At the r2SCAN level, rhombohedral Mg₂AlNbO₆ (R3, No. 146) (remark: doubtful) shows a conduction-band effective mass of 3.55 m_e.
According to rVV10, trigonal TiReSSe₃ (P3m1, No. 156) has a lowest zone-centre optic mode frequency (negative when imaginary) of 25.14 cm-1.
According to PBEsol, rhombohedral Al₄NP₃ (R3m, No. 160) has an incompressibility of 98 GPa.
At the HSE06 level, orthorhombic La₂PdPtIn₂Ga₄ (C222, No. 21) shows a N(E) within ~0.4 eV of E_F of 0.376 states/eV per atom, an arithmetic mean of the Voigt and Reuss shear moduli of 43.42 GPa, an aggregate Young's modulus Y (VRH) of 112.3 GPa, a frequency of the highest optical mode at Γ in the computed cell of 239.1 cm-1, an enthalpy of mixing ΔH_mix from the I4̄m2 end members LaPdInGa₂ and LaPtInGa₂ of -0.993 meV per atom and a ν_H of 0.293.
At the r2SCAN level, hexagonal KBC (P6̄m2, No. 187) (remark: without LO-TO splitting) shows a highest Γ-point phonon frequency of 997 cm-1.
According to PBEsol, Ba2H3Br (P-3m1) has a total (electronic + ionic) dielectric constant of 10.8.
At the WC level, ZrSnO4 (I41/amd) shows a mean atomic volume of 13.3 A^3/atom.
According to LDA, rhombohedral ordered Sc₀.₅In₀.₅N (R3̄m, No. 166) (under an applied pressure of 4 GPa) has a mean atomic volume of 11.4 A^3/atom.
At the DD-RSH-CAM level, hexagonal ordered Mg₀.₅Hg₀.₅O (P6₃/mmc, No. 194) shows a calculated smallest valence-to-conduction band gap at the same k-point of 4.282 eV.
At the PET-OMAD-S (machine-learned potential) level, monoclinic Bi₄As₂Se₃S (Cm, No. 8) shows a mean atomic volume of 26.2 A^3/atom.
At the DD-r2SCANH level, tetragonal bismuth antimonate (I4₁/a, No. 88) (lattice parameters set to BiVO₄ values) shows a calculated energy gap of 4.39 eV.
According to MS-B86bl, AgF (P63/mmc) (+2.4% biaxial strain in the (0001) plane) has a mean atomic volume of 15.3 A^3/atom. In the lab, unstrained AgF (Fm-3m) shows a volume of 14.89 Å³/atom (diffraction).
At the HSE06 level, rhombohedral InGa₄AsBi₄ (R3m, No. 160) shows a N(E) within ~0.2 eV of E_F of 0.060 states/eV per atom.
According to r2SCAN+D3(BJ)-ATM, Hf2ZrTiO8 (Cmm2) has a total (electronic + ionic) dielectric constant of 56.9.
According to HSE06, tetragonal Ti₃Cu₂Pd (P4/mmm, No. 123) has a N(E) within ~0.2 eV of E_F of 0.912 states/eV per atom.
According to HSE06, C16 Zr₂Ni (uniaxially strained by +2.25% along [110]) has a lowest zone-centre optic mode frequency (negative when imaginary) of 123.5 cm-1.
At the BLYP level, cubic CrMn₂Ga (Fm3̄m, No. 225) (biaxial ε_∥ = +1.2%, (001) plane) shows a magnetic moment of 0.94 μ_B/atom.
At the HSE06 level, tetragonal Sr₂Cr₂OSe₂F₂ (I4/mmm, No. 139) (under an applied pressure of 12 GPa) (remark: doubtful) shows a calculated energy gap of 0.43 eV.
According to B3LYP, tetragonal Rb₂CaCl₂I₂ (I4/mmm, No. 139) (under an applied pressure of 3 GPa) has a calculated smallest valence-to-conduction band gap at the same k-point of 5.779 eV.
According to HISS, orthorhombic Rh₃AsP (I2₁2₁2₁, No. 24) has a mean atomic volume of 14.1 A^3/atom.
According to LDA, hexagonal VZn₂ (P6/mmm, No. 191) (lattice parameters set to VCu₂ values) has a magnetic moment of 0.30 μ_B/atom.
At the r2SCAN level, hexagonal zirconium(IV) carbide (P6/mmm, No. 191) shows a ρλ along the c-axis of 13.41 10⁻¹⁶ Ω m².
According to rev-vdW-DF2, rhombohedral PdPtH₆ (R3̄, No. 148) has a lowest zone-centre optic mode frequency (negative when imaginary) of 109.1 cm-1.
According to OFR2, cubic Ag₂RuBr₆ (Fm3̄m, No. 225) (remark: not the ground state) has a magnetic moment of 0.22 μ_B/atom.
According to SevenNet-0 (machine-learned potential), Mg2SiSe4 (Fd-3m) has an arithmetic mean of the Voigt and Reuss shear moduli of 23.77 GPa, an aggregate Young's modulus Y (VRH) of 63.73 GPa, a second-order elastic constant C11 of 92.11 GPa, a second-order elastic constant C12 of 53.92 GPa, a second-order elastic constant C44 of 27.52 GPa and a ν_H of 0.341.
At the r2SCAN level, RaIn2H6 (R3m) shows a mean atomic volume of 20.8 A^3/atom.
According to r2SCAN50, rhombohedral ordered Si₀.₂₅Ge₀.₇₅ (R3m, No. 160) (biaxial ε_∥ = -1.5%, (0001) plane) has a calculated smallest valence-to-conduction band gap at the same k-point of 3.663 eV, a strain energy E_s of 7.159 meV per atom and a mean in-plane stress σ_∥ (positive = tensile) of -3.655 GPa.
At the LDA level, NaRbO2 (Imm2) shows a mean atomic volume of 17.3 A^3/atom.
At the HSE06 level, tetragonal tantalum(II) oxide (P4/nmm, No. 129) (uniaxially strained by -1.2% along [001]) shows a calculated energy gap of 0.00 eV.
According to HISS, monoclinic Mg₂CoZnCu₂ (C2/m, No. 12) has a speed of sound (longitudinal, polycrystalline) of 5.143 km s⁻¹, a polycrystalline shear wave velocity of 2.664 km s⁻¹ and a Debye temperature (elastic) of 366.1 K.
According to PBEsol, rhombohedral RbTlSe (R3m, No. 160) (lattice parameters set to RbTlS values) (remark: without LO-TO splitting) has a highest Γ-point phonon frequency of 150 cm-1.
According to PBE0, wurtzite beryllium monoxide (P6₃mc, No. 186) (biaxial ε_∥ = +1.5%, (112̄0) plane) has a calculated smallest valence-to-conduction band gap at the same k-point of 9.969 eV. Experimentally, unstrained BeO (P63mc) has a band gap of 10.4 eV.